Simulation summary

Zr2TiMoS8 [P-3m1]
functional: r2SCAN+D3(BJ)
calculated electronic band gap: 0.00 eV

AgAlSeSO8 [Cm]
functional: GGA-PBEsol
calculated electronic band gap: 1.92 eV

TaW6Al [R-3m]
functional: MS1
calculated electronic band gap: 0.00 eV

dicadmium stannate [Fddd]
functional: AM05
calculated electronic band gap: 0.42 eV

Rb2AsGeH [P21/m], on the lattice of Rb2AsSnH
functional: HSE12
calculated electronic band gap: 0.63 eV

AgCuIn2Se4 [I-42m]
functional: HSEsol
calculated electronic band gap: 0.50 eV
lab value: AgCuIn2Se4 (alloy, I-42d): band gap 1.09 eV (film, 300 K, optical transmission)

C2H2N2O [Pnma], at 2 GPa
functional: B1WC
calculated electronic band gap: 5.17 eV

Hg4ZnSe2Te3 [R3m], +1.5% shear strain between [0001] and [1-100]
functional: HSE06 hybrid DFT
calculated electronic band gap: 0.00 eV

C8H18N2O4 [C2/m], at 3 GPa
functional: HSE06+D3(BJ)
calculated electronic band gap: 6.69 eV

Sr5Bi2OTe [P4/mmm]
functional: HSE06 hybrid DFT
calculated electronic band gap: 1.41 eV

RhBiSe [P213], +1% biaxial strain in the (111) plane
functional: HSE06 hybrid DFT
calculated electronic band gap: 0.64 eV

Ta3Cr5 [Cmmm], +3% uniaxial strain along [010]
functional: vdW-DF2
calculated electronic band gap: 0.00 eV

GeBi2Se4 [R-3m], -1.6% biaxial strain in the (0001) plane
functional: DFT-LDA
calculated electronic band gap: 0.00 eV

Zr5TaRu8Ga2 [P2/m]
functional: HISS
calculated electronic band gap: 0.00 eV

Ga4Al4Te3SeS4 [P3m1], -1.5% uniaxial strain along [11-20]
functional: HSE06+D3
calculated electronic band gap: 1.58 eV

CuCoSn4 [I422]
functional: MVS
calculated electronic band gap: 0.00 eV

KNaTlPO4 [I-4]
functional: HSE06 hybrid DFT
calculated electronic band gap: 4.91 eV

PtAg5 [C2/m]
functional: vdW-DF
calculated electronic band gap: 0.00 eV

HfTiMoS6 [R3]
functional: GGA-PBEsol
calculated electronic band gap: 0.00 eV

Sr3Au2Sn3Pb [P1], P1 order with 50% unlike pairs
functional: HSEsol
calculated electronic band gap: 0.00 eV

In2GaAlN4 [Amm2], -1% uniaxial strain along [100]
functional: WC
calculated electronic band gap: 0.60 eV

InGa3B4Se8 [P3m1]
functional: rev-vdW-DF2
remark: doubtful: the gap is so narrow that the bands may be crossed or inverted
calculated electronic band gap: 0.05 eV

Co2Ag2Cu3 [R3m]
functional: PBEsol+DMFT
calculated electronic band gap: 0.00 eV

Sr2MgH6 [P-3m1], -1% uniaxial strain along [11-20]
functional: vdW-DF-cx
calculated electronic band gap: 2.70 eV